DFT results

compound  symmetry  theory  result  expt.
bcc Fe  Im-3m  LAK  lattice constant a 2.935 Å  a = 2.94 Å (δ, bcc, high-temperature phase, above 1403 C)
NaO3Os  #62  revTPSS  lattice constant a 5.399 Å; unit-cell parameter b 7.595 Å; c lattice constant 5.348 Å  a = 5.338, b = 5.383, c = 7.582 Å (orthorhombic perovskite, single crystal, Pbnm setting, single-crystal XRD, on the paper's own axes)
rock-salt CTa  #225  DFT-LDA  lattice constant a 4.414 Å  a = 4.455 Å (face-centred cubic)
Hf3Si2  P4/mbm  r2SCAN+rVV10  lattice constant a 6.988 Å; c lattice constant 3.643 Å  a = 7, c = 3.671 Å (U3Si2 type)
α-BeCl2  #72  DFT (PBE)  lattice constant a 6.111 Å; unit-cell parameter b 11.149 Å; c lattice constant 5.251 Å  a = 5.285, b = 9.807, c = 5.227 Å (diffraction, on the paper's own axes)
GaNb4S8  F-43m  rev-vdW-DF2  lattice constant a 9.993 Å  a = 9.985 Å (293 K, diffraction)
La2O7Ti2  #4  revPBE  lattice constant a 7.787 Å; unit-cell parameter b 5.705 Å; c lattice constant 13.440 Å; beta 98.30 deg  a = 7.809, b = 5.546, c = 13.014 Å (powder diffraction, on the paper's own axes)
Se3Zr  #11  DFT (PBE)  lattice constant a 5.484 Å; unit-cell parameter b 3.780 Å; c lattice constant 10.306 Å; beta 96.09 deg  a = 5.415, b = 3.753 Å (monoclinic quasi-1D Se3Zr, 300 K, powder XRD, on the paper's own axes)
Rh2Si  #62  r2SCAN+rVV10  lattice constant a 5.417 Å; unit-cell parameter b 3.915 Å; c lattice constant 7.364 Å  a = 5.41, b = 3.93, c = 7.38 Å (X-ray diffraction, on the paper's own axes)
BaF4Fe  #36  r2SCAN+U  lattice constant a 4.292 Å; unit-cell parameter b 14.912 Å; c lattice constant 5.719 Å  a = 4.24 Å (on the paper's own axes)
B6Ba2H4O13  #4  rev-vdW-DF2  lattice constant a 6.825 Å; unit-cell parameter b 8.734 Å; c lattice constant 8.452 Å; beta 100.76 deg  -
hP12-B2W  -  DFT-LDA  lattice constant a 2.981 Å; c lattice constant 13.868 Å  a = 2.985, c = 13.878 Å (W2B5 type, arc-melted, X-ray powder diffraction)
Heusler Pd2ZrAl  Fm-3m  r2SCAN0  lattice constant a 6.399 Å  a = 6.394 Å (polycrystal, powder X-ray diffraction)
D024 ZrPd3  P63/mmc  DFT (PBEsol)  lattice constant a 5.603 Å; c lattice constant 9.204 Å  a = 5.612, c = 9.235 Å
kagome Fe3Sn2  R-3m  HSEsol  lattice constant a 5.319 Å; c lattice constant 20.281 Å  a = 5.344, c = 19.845 Å (rhombohedral)
tetragonal Al3Zr  -  DFT-LDA  lattice constant a 3.953 Å; c lattice constant 17.049 Å  a = 4.01, c = 17.3 Å (D0_23)
Br2LaS2Sb  #14  DFT (PBEsol)  lattice constant a 8.714 Å; unit-cell parameter b 9.168 Å; c lattice constant 16.954 Å; beta 104.41 deg  -
alpha-CuGaO2  -  r2SCAN0  lattice constant a 2.951 Å; c lattice constant 17.053 Å  a = 3.028, c = 17.112 Å (diffraction)
NaCl-type IRb  -  vdW-DF3-opt2  lattice constant a 7.277 Å  a = 7.34 Å (rock-salt, 298 K, powder X-ray diffraction)
O2U  #225  PBE+D3  lattice constant a 5.392 Å  a = 5.468 Å (fluorite)
Pb5(PO4)3Cl  P63/m  r2SCAN+rVV10  lattice constant a 9.957 Å; c lattice constant 7.282 Å  a = 10.002, c = 7.341 Å (diffraction)
2H-Se2W  #194  r2SCAN meta-GGA  lattice constant a 3.314 Å; c lattice constant 13.721 Å  a = 3.286 Å (synchrotron powder XRD)
SrMgSnSe4  Fdd2  r2SCANh  lattice constant a 21.943 Å; unit-cell parameter b 22.105 Å; c lattice constant 13.468 Å  a = 21.76, b = 21.858, c = 13.406 Å (293 K, diffraction, on the paper's own axes)
I3KO13V2  #46  SCAN  lattice constant a 13.772 Å; unit-cell parameter b 10.215 Å; c lattice constant 7.997 Å  a = 14.136, b = 10.201, c = 8.064 Å (293 K, diffraction, on the paper's own axes)